Computed values

cubic Zr3ScO in #221; DFT (PBEsol); atomic volume: 18.2 A^3/atom
tetragonal BiZr in #129; PET-OMAD-S (machine-learned potential); atomic volume: 24.4 A^3/atom [experimental value: BiZr (Cmcm): volume = 24.80 Å³/atom (293 K, diffraction)]
orthorhombic Ti2Hf4Si3Ge in #38; HISS; atomic volume: 17.1 A^3/atom
cubic CoK2F6 in #225; DFT (PBEsol) (remark: doubtful); atomic volume: 14.5 A^3/atom
rhombohedral AlCu4Ni2 in #160; PET-OMat-S (machine-learned potential); atomic volume: 11.9 A^3/atom
monoclinic ZrMgLi2SeS3 in #6; DFT (PBEsol); atomic volume: 18.0 A^3/atom
CSiGe2 in Pmn21; MACE-MPA-0 (machine-learned potential) (remark: doubtful: it relaxed to a cell whose proportions differ from the given one's by over 8%); atomic volume: 16.1 A^3/atom
cubic AlCaF6 in #225; DFT (PBEsol); atomic volume: 16.4 A^3/atom